First-principles data

[BLYP] ScVAlAs (Pmn2₁), (100) facet, 7.5 Å thick film: work function = 3.13 eV
[PBEsol] rutile molybdenum(IV) oxide, (001) facet, 6.4 Å thick film: work function = 4.72 eV [measured: MoO2 (P21/c): work function = 5.9 eV (photoemission spectroscopy)]
[HSE06] SnGeS₂TeSe, atomically thin sheet (remark: doubtful: this k-mesh is coarse for a metal): work function = 5.29 eV
[PBEsol] calcium pernitride (I4/mmm), (100) facet, 3.5 Å thick film: work function = 2.88 eV
[PBE] ordered Sc₀.₅In₀.₅N (R-3m), (11-20) facet, 4.9 Å thick film: work function = 3.93 eV
[PBE] tellurium-I, (10-11) facet, 5.3 Å thick film: work function = 4.34 eV [measured: Te (A8, P3121): work function = 4.73 eV (thermionic)]
[PBEsol] AlB₂P₂As (Imm2), (010) facet, 3.4 Å thick film: work function = 4.10 eV
[LDA] thallium metal, thin (0001)-oriented layer, thickness of about 14 Å, with substitution of the outermost Tl by Al: work function = 4.13 eV
[PBEsol] Ag₂NiSn (P4/nmm), (100) facet, 8.3 Å thick film: work function = 4.50 eV
[PBE] HfPd₂, thin (110)-oriented layer, thickness of about 10 Å, with substitution of the outermost Pd by Mg: work function = 3.86 eV
[PBE] PtPd₂Bi₃ (R-3c), (11-20) facet, 7.4 Å thick film: work function = 4.29 eV
[PBE] MoIr₃ (Pm-3m), (111) facet, 8.9 Å thick film: work function = 5.42 eV
[PBEsol+D3(BJ)] fcc copper, (111) facet, 16.5 Å thick film: work function = 4.94 eV [measured: work function = 4.9 eV (fcc, (111) face, STM local work function spectroscopy)]
[HSE06] Pb4SnSe5 (I4/mmm), (100) surface, 6.4 Å film: work function = 3.88 eV
[PBEsol] ZrTaN₂ (C2/m), (010) facet, 6.1 Å thick film: work function = 3.81 eV
[PBEsol] PtNiGeSi (Pmn2₁), (100) facet, 3.5 Å thick film: work function = 4.87 eV